Computed values

1. rhombohedral Bi (R-3m), -0.8% biaxial strain in the (11-20) plane: PET-OMat-S (machine-learned potential) volume per atom 36.3 Å3/atom; vs lab value: unstrained Bi (R-3m): volume = 34.99 Å³/atom (4 K, diffraction)
2. Ba2NF (R-3m): r2SCAN+D4 (remark: doubtful) εs 131.9
3. ordered SrScIn0.5Ga0.5 (Imma): HSEsol volume per atom 29.8 Å3/atom
4. AgRb2TeH (P4/mmm): DFT (LDA) volume per atom 27.2 Å3/atom
5. TiSi2C3 (P3m1): TM (remark: doubtful) electron band mass 0.85 mₑ
6. IrAsSe (P213): vdW-DF2 formation energy per atom -0.40 eV per atom
7. Zr2Si (I4/mcm), on the lattice of Zr2Ge: HISS lowest optical phonon frequency at Γ (imaginary shown as negative) 144.4 cm⁻¹
8. Al2AuNaSe4 (I-4): N12 (remark: doubtful: the cell and its end members may not have kept one structure) ΔE_mix vs. I-42d NaAlSe2 and I-42d AuAlSe2 14.40 meV per atom
9. Bi2ZrCa (R-3m): DFT-r2SCAN formation energy per atom -0.73 eV per atom
10. Al2AgPtTi2 (P-6m2): DFT-HSE06 (remark: doubtful: it includes the strain energy of another functional's geometry) formation energy per atom -0.58 eV per atom
11. GaScCu2S4 (I-4): DFT-r2SCAN (remark: doubtful) harmonic mean of the directional hole effective masses 2.982 mₑ
12. AsCl2Br (P1), at 8 GPa: HSE06+D3 distance from arsenic to the furthest atom in its first coordination sphere 2.349 Å, relative volume variation -37.79 %